Calculated properties

Compound  Symmetry  Functional  Remark  net magnetization [Bohr magnetons per atom]  observed
hexagonal FGT  P63/mmc  r2SCAN+rVV10  -  1.16  saturation moment per atom = 0.7391 μB (2 K, vibrating-sample magnetometry)
ZnTi4N3  P63/mcm  DFT (r2SCAN)  -  0.00  -
tetragonal TaNb2Mo2  I4/mmm  DFT (r2SCAN)  -  0.00  -
spinel nickel germanate  -  r2SCAN+U  -  0.00  -
orthorhombic Ta3B4  Immm  DFT (r2SCAN)  -  0.00  -
Ag16Hg7FeSn8Se32  Cm  r2SCAN+rVV10  the magnetic order is undecided  0.06  -
cubic Ta3In  Pm-3n  DFT (PBEsol)  -  0.00  -
monoclinic Y5Zn2  C2/c  DFT (r2SCAN)  the magnetic order is undecided  0.09  -
La2NiOsO6  R-3  DFT (r2SCAN)  -  0.00  -
Ca3Ti2O7  Cmc21  hybrid DFT (HSE06)  -  0.00  -
tetragonal SrRh4As3  P4/mmm  DFT (r2SCAN)  -  0.00  -
triclinic La12In20O47Te  P1  hybrid DFT (HSE06)  -  0.00  -
tetragonal BiPuO4  I41/amd  DFT (r2SCAN)  -  0.50  -
tetragonal TaMo6  I4/mmm  DFT (r2SCAN)  -  0.00  -
tetragonal PrCoSb2  P4/nmm  DFT (r2SCAN)  4f moments left out  0.00  -
rhombohedral CaNi  R-3m  DFT (r2SCAN)  the magnetic order is undecided  0.06  -
orthorhombic ThHf4N6  Cmcm  DFT (r2SCAN)  -  0.00  -
orthorhombic In5Ge  Cmmm  r2SCAN+rVV10  -  0.00  -
L12 scandium trialuminide  Pm-3m  DFT (r2SCAN)  -  0.00  -
MgC20N2F28  P-1  r2SCAN+rVV10  -  0.00  -
LaPt4Ga6  P-6m2  DFT (r2SCAN)  -  0.00  -
In7GaSb8  P-4m2  HSE06+D3  -  0.00  -
Sc2RhGa  P4/mmm  r2SCAN+rVV10  -  0.00  -
monoclinic BeGeAsP  Cc  hybrid DFT (HSE06)  -  0.00  -
triclinic Ba8ZnNi7F32  P1  r2SCAN+U  the magnetic order is undecided  0.04  -
brownmillerite barium indate  -  hybrid DFT (HSE06)  -  0.00  -
W3Al2GeSi3  C2  DFT (r2SCAN)  -  0.00  -
CaNi5  P6/mmm  DFT (r2SCAN)  -  0.43  -
tetragonal CuAlGeSe4  I-4  hybrid DFT (HSE06)  -  0.00  -
monoclinic Y5Re2O12  C2/m  DFT (r2SCAN)  the magnetic order is undecided  0.05  -
orthorhombic CeCu4Al  Cmmm  DFT (r2SCAN)  -  0.00  -
orthorhombic potassium calcium chloride  Cmcm  DFT (r2SCAN)  -  0.00  -